Calculated properties

| Formula | Symmetry | Case | Functional | Remark | Result | observed |
|---|---|---|---|---|---|---|
| Cu₂AlGaSSe₃ | P1 | - | WC | doubtful: it includes the strain energy of another functional's geometry | formation energy from the elements -0.57 eV per atom | - |
| ordered Si₁.₅Ge₀.₅C | Cmc2₁ | - | HSEsol | - | computed energy band gap 1.80 eV | - |
| Pt₂ZnGe₂ | P3̄m1 | - | DFT (PBEsol) | - | volumetric mass density 12.02 g/cc; average nearest-neighbour interatomic distance 2.554 Å; unit-cell parameter a 4.305 Å; c 5.174 Å; average nearest-neighbor distance at the 11-coordinate Ge site 2.833 Å | - |
| Fe₄Co₃PdB₄ | Amm2 | - | DFT (PBEsol) | - | cell volume per atom 8.9 Å^3/atom | - |
| C₆H₂₃N₃NiO₇Te | P1̄ | - | rVV10 | - | Hill shear modulus 6.62 GPa; modulus of elasticity (Hill average) 17.82 GPa; maximum site-projected spin moment 1.555 μB; Voigt-Reuss-Hill Poisson ratio ν_VRH 0.347 | - |
| TiNi₆Si | P4/mmm | - | DFT (PBEsol) | - | formation energy from the elements -0.52 eV per atom | - |
| BaIn2O4 | P21/m | +1.6% biaxial strain in the (100) plane | DFT (PBEsol) | - | computed energy band gap 2.12 eV | unstrained BaIn2O4 (monoclinic, P21/c): band gap 2.8 eV (powder, diffuse reflectance) |
| SrPtO₃ | P6₃22 | - | r2SCAN+D3(BJ) | - | static relative permittivity 9.2 | - |
| YCd2Al2 | I4/mmm | - | DFT-LDA | - | DOS near EF (about ±0.2 eV) 0.240 states/eV per atom | - |
| InGa₅AsP₅ | P3m1 | - | PET-MAD-S 1.6 (machine-learned potential) | - | formation energy from the elements -0.45 eV per atom | - |
| SrMg₂Au₂Pb₂ | R3̄m | - | PET-MAD-S 1.6 (machine-learned potential) | - | elastic modulus C44 17.14 GPa; Voigt-Reuss-Hill Poisson ratio ν_VRH 0.308; isotropic aggregate VP 2.708 km/s; aggregate shear-wave velocity VS 1.426 km/s; Debye temperature ΘD from the average sound velocity 162.5 K | - |
| Ti₄CdSb | P6̄m2 | - | SevenNet-l3i5 (machine-learned potential) | - | Hill shear modulus 27.53 GPa; modulus of elasticity (Hill average) 76.75 GPa; elastic modulus C11 168.9 GPa; elastic modulus C12 127.9 GPa; elastic modulus C13 62.52 GPa; elastic modulus C33 243.0 GPa | - |